Simulation summary

Compound & Symmetry & Case & expt. & Method & Remark & Calculated band gap [eV] \\
\hline
Cu$_{2}$ZnIn$_{2}$Se$_{5}$ & Cm & constrained to the Cu$_{2}$CdIn$_{2}$Se$_{5}$ lattice & - & r2SCAN & - & 0.00 \\
Zn$_{7}$S$_{2}$Te$_{5}$ & R3m & - & - & HSE06 & - & 1.31 \\
KZn₂Cd₂As₃ & R3̄m, No. 166 & - & - & HSE06 & - & 0.00 \\
RbLiBr$_{2}$ & P4/nmm & - & - & WC & - & 3.88 \\
InGaNSb & Pm & constrained to the InGaNAs lattice & - & TM & - & 0.00 \\
AgSn$_{2}$ & P6$_{3}$/mmc & constrained to the AgIn$_{2}$ lattice & - & HSEsol & - & 0.00 \\
TeO2 & P42/mbc & - & TeO2 (P41212): band gap 3.58 eV (powder, 295 K, diffuse reflectance) & HSE06+D3(BJ) & - & 4.77 \\
LiCa$_{2}$AsO & P4/mmm & - & - & TASK & - & 1.47 \\
CoPt$_{4}$Ni & P4/mmm & uniaxial strain ∥ [100]: +0.75% & - & r2SCAN & - & 0.00 \\
K4InI3Br2 & C2/m & +3% uniaxial strain along [010] & - & HLE16 & - & 3.90 \\
RhRuAl$_{2}$ & Fm$\bar{3}$m & - & - & r2SCAN & - & 0.00 \\
Fe$_{2}$Ga$_{2}$S$_{5}$ & P$\bar{3}$m1 & - & - & rVV10 & not the ground state & 0.00 \\
Sc2GaN3 & Immm & +2.4% biaxial strain in the (001) plane & - & B3LYP & - & 2.38 \\
ZrNbB4 & Pmmm & 1 + 1 superlattice & - & HISS+SOC & - & 0.00 \\
Rb4SSe & P4/mmm & - & - & HSE03+SOC & - & 2.50 \\
MgMn$_{5}$SSe$_{5}$ & Cm & - & - & HSE06 & not the ground state & 1.18 \\